DFT results

Task: estimate the DFT (r2SCAN) result for Zr6ON in R32.
Answer: theoretical band gap 0.00 eV

Task: estimate the an optimally tuned hybrid with spin-orbit coupling result for sulvanite-type copper vanadium telluride.
Answer: theoretical band gap 1.08 eV

Task: estimate the GW (G₀W₀@r²SCAN) result for YSc3O6 (yttrium scandium oxide) in Ia-3 (start: r²SCAN).
Answer: theoretical band gap 6.25 eV

Q: What does hybrid DFT (HSE06) give for Mg3ZnS4 in P-43m?
A: The theoretical band gap is 4.12 eV.

Q: What does GW (G₀W₀@HSE06) give for CuPt2Se4 (copper platinum selenide) in P2/m (start: HSE06)?
A: The theoretical band gap is 0.28 eV.

Q: What does DFT (r2SCAN) give for Ag2(NO3)I in P212121?
A: The theoretical band gap is 2.06 eV.

Task: estimate the hybrid DFT (HSE06) result for pyrite-type magnesium ditelluride in Pa-3.
Answer: theoretical band gap 1.89 eV

Task: estimate the r²SCAN+rVV10 result for Hf3Te2 (hafnium telluride) in I4/mmm (without spin polarization).
Answer: theoretical band gap 0.00 eV

Task: estimate the an optimally tuned hybrid with spin-orbit coupling result for Sr3Si2As4 in C2/c.
Answer: theoretical band gap 1.74 eV

Q: What does hybrid DFT (HSE06) give for Na2ZnSe2 (sodium zinc selenide) in Ibam?
A: The theoretical band gap is 2.95 eV.
Experimentally, it has a band gap of 2.9 eV (powder, diffuse reflectance).

Q: What does r²SCAN+rVV10 give for HgMnCl4 (mercury manganese chloride) in P2/m?
A: The theoretical band gap is 1.82 eV.

Task: estimate the HSEsol result for Sc7In8AlSe16 (scandium indium aluminum selenide) in C2/m.
Answer: theoretical band gap 0.22 eV

Task: estimate the hybrid DFT (HSE06) result for BaPb3Te4 in R-3m.
Answer: theoretical band gap 1.55 eV

Q: What does hybrid DFT (HSE06) give for AgSi2P3 in Cc?
A: The theoretical band gap is 0.87 eV.

Q: What does DD-RSH-CAM with spin-orbit coupling give for Ba2MgTe3 (barium magnesium telluride) in Pnma?
A: The theoretical band gap is 2.38 eV.

Task: estimate the hybrid DFT (HSE06) result for CuMnGaS3 (copper manganese gallium sulfide) in Cm.
Answer: theoretical band gap 2.09 eV

Task: estimate the hybrid DFT (HSE06) result for Cu3PS4 (copper thiophosphate) in Pmn2_1.
Answer: theoretical band gap 2.47 eV

Q: What does DFT (r2SCAN) give for the Sm-Zn-In compound Sm5Zn4In in P4/mmm (remark: 4f levels left out)?
A: The theoretical band gap is 0.00 eV.

Q: What does hybrid DFT (HSE06) give for CsHgScTe3 in Cmcm?
A: The theoretical band gap is 1.49 eV.

Task: estimate the vdW-DF-cx result for ZrTe2 (zirconium ditelluride) in P-3m1.
Answer: theoretical band gap 0.00 eV

Q: What does hybrid DFT (HSE06) give for α-BaSn(PO4)2?
A: The theoretical band gap is 5.97 eV.
In the lab, it shows an optical gap of 3.65 eV (UV absorption edge, UV-Vis absorption).

Q: What does hybrid DFT (HSE06) give for LiIn5S8 (lithium indium sulfide) in P-42m?
A: The theoretical band gap is 2.36 eV.

Task: estimate the DD-r²SCANH result for Ra2HoTaO6 (radium holmium tantalum oxide) in Fm-3m (remark: 4f levels left out).
Answer: theoretical band gap 6.00 eV

Q: What does GW (G₀W₀@r²SCAN) give for Al2Si2O7 in C2/c (start: r²SCAN)?
A: The theoretical band gap is 8.88 eV.

Task: estimate the G0W0 with spin-orbit coupling result for W3MoSe8 in P-6m2.
Answer: theoretical band gap 1.33 eV

Task: estimate the DD-r²SCANH with spin-orbit coupling result for MgGa2Te2Se2 in C2.
Answer: theoretical band gap 2.61 eV

Task: estimate the hybrid DFT (HSE06) result for Zn2Ga2S5 (zinc gallium sulfide) in R3m.
Answer: theoretical band gap 0.50 eV

Task: estimate the DFT (r2SCAN) result for ThNiGe2 (thorium nickel germanide) in Cmcm.
Answer: theoretical band gap 0.00 eV

Q: What does hybrid DFT (HSE06) give for hexagonal gadolinium oxysulfide?
A: The theoretical band gap is 4.09 eV.
Experiment gives Gd2O2S (P-3m1) an optical gap of 4.6 eV (roughly, at an unstated temperature).

Task: estimate the HSEsol result for Mg7HgCd24Te32 in Fmm2.
Answer: theoretical band gap 1.76 eV

Task: estimate the hybrid DFT (HSE06) result for tetradymite (Bi14Te13S8).
Answer: theoretical band gap 0.88 eV

Task: estimate the DFT (r2SCAN) result for Sc2ZrO5 (scandium zirconium oxide) in Cmc2_1.
Answer: theoretical band gap 4.97 eV